Simulation summary

[PBEsol] BaPtSn [P-6m2]: volume = 28.7 Å³ per atom
[WC] disodium selenide [P6_3/mmc]: volume = 22.8 Å³ per atom [experimental value: Na2Se (Fm-3m): volume = 26.31 Å³/atom (diffraction)]
[PBEsol] NbPtAl2 [I-4m2]: volume = 15.4 Å³ per atom
[LDA] ordered In0.5Ga0.5Bi [P4/mmm]: volume = 26.1 Å³ per atom
[MACE-MPA-0 (machine-learned potential)] zirconium monosilicide [Cmmm]: volume = 18.2 Å³ per atom [experimental value: ZrSi (Cmcm): volume = 17.49 Å³/atom (diffraction)]
[rev-vdW-DF2] As4SeO [Pc]: volume = 20.4 Å³ per atom
[PBE] ordered Zr0.5Hf0.5Si [Pmmm]: volume = 18.0 Å³ per atom
[PET-MAD-S 1.6 (machine-learned potential)] ordered Zr0.5Ti0.5O2 [P-4m2]: volume = 10.6 Å³ per atom
[PET-OMat-S (machine-learned potential)] LaPt2GeSi [Pmm2], +4.5% biaxial strain in the (100) plane: volume = 19.9 Å³ per atom
[PET-OMat-S (machine-learned potential)] ordered Cd0.5Zn0.5Te [R3m]: volume = 32.9 Å³ per atom
[SevenNet-l3i5 (machine-learned potential)] Ga4AsP3 [Amm2]: volume = 21.4 Å³ per atom
[PBE] cesium lithium lanthanum chloride [P4/mmm], -1% biaxial strain in the (001) plane: volume = 31.9 Å³ per atom
[PET-OMat-S+D3(BJ) (machine-learned potential)] ordered ZnSn0.5Ge0.5N2 [Pc], at 2.5 GPa: volume = 12.3 Å³ per atom
[LDA] ordered Si0.5Sn0.5 [C2/m]: volume = 26.0 Å³ per atom
[GFN1-xTB (tight binding)] Ag3CuI4 [P-43m], +1.6% biaxial strain in the (110) plane: volume = 34.7 Å³ per atom
[PBE] Sr6Ru2ZnO12 [C2/m], +0.75% biaxial strain in the (001) plane: volume = 14.2 Å³ per atom
[LDA] zinc silicon nitride [P3m1], at 9 GPa: volume = 9.8 Å³ per atom
[PET-OMAD-S (machine-learned potential)] Ag3NbSe4 [Imm2]: volume = 25.6 Å³ per atom
[MACE-MPA-0 (machine-learned potential)] scandium(III) nitride [Fm-3m], -1% uniaxial strain along [111]: volume = 11.4 Å³ per atom [experimental value: unstrained ScN (Fm-3m): volume = 10.94 Å³/atom (diffraction)]
[PBE] MgPb [Pmma], -1.5% biaxial strain in the (001) plane: volume = 26.5 Å³ per atom
[MACE-MPA-0+D3(BJ) (machine-learned potential)] BiTeCl [P63mc]: volume = 32.6 Å³ per atom
[PBE] BiSn [Fm-3m], +2% uniaxial strain along [110]: volume = 32.4 Å³ per atom
[PBE] willemite-II Si3N4 [I-43d], at 5 GPa: volume = 9.6 Å³ per atom [experimental value: Si3N4 (P63/m) at ambient pressure: volume = 10.39 Å³/atom (200 K, diffraction)]
[PBE] Ba2ScTaO6 [Amm2], -0.5% uniaxial strain along [010]: volume = 14.5 Å³ per atom
[r2SCAN] β-K2SO4-type dibarium silicate: volume = 16.2 Å³ per atom [experimental value: volume = 15.84 Å³/atom (diffraction)]
[PBEsol+D3(BJ)-ATM] Sr2RuNbO6 [I4/m], -0.75% biaxial strain in the (001) plane: volume = 12.0 Å³ per atom
[optB86b-vdW] fcc metallic silver: volume = 17.1 Å³ per atom [experimental value: volume = 17.06 Å³/atom (diffraction)]
[optB88-vdW] ordered Hf0.75Zr0.25O2 [Amm2]: volume = 11.1 Å³ per atom
[r2SCAN] ordered Si2.5Ge0.5N4 [Cc], -2.4% uniaxial strain along [100]: volume = 10.6 Å³ per atom
[r2SCAN] Hf6C5N [C2/m]: volume = 12.4 Å³ per atom
[PBEsol] ordered Cd0.5Zn0.5Cl2 [I-4], -1.5% biaxial strain in the (100) plane: volume = 27.4 Å³ per atom
[GFN1-xTB (tight binding)] InGa2N3 [P3m1]: volume = 14.2 Å³ per atom